r2SCAN gives Ca4S3F2 (R-3m) a formation energy per atom of -3.0 eV atom⁻¹.

PBEsol gives HfO2: polar orthorhombic HfO2 with 1 La, 1 O and 1 Ta added, and 2 Hf removed, in charge state −2, structure 44eacb an energy relative to the starting structure of 0.10 eV.

r2SCAN predicts that RuSi37 (R3) has a formation energy per atom of 0.0 eV atom⁻¹.

r2SCAN+rVV10 predicts that PbMgO3 (R-3) has a crystal density of 7.69 g/cm^3 and a cohesive energy Ec of 4.52 eV atom⁻¹.

r2SCAN+rVV10 predicts that LiRaPt2Al2 (P63/mmc) has a formation energy per atom of -0.8 eV atom⁻¹.

r2SCAN+rVV10 gives ScGaS3 (Cmc21) a calculated band-gap energy of 2.0 eV.

a hybrid's calculation of manganese's light (HSE06 ΔSCF on r2SCAN+U's structure, scaled to measurement) predicts that Al(OH)2Cl·2H2O (C2/c) has a Mn⁴⁺ R-line energy of 1.74 eV.

HSE06+D3 predicts that ThZnAsN (R-3m) has a cell volume per atom of 18 Å^3/atom.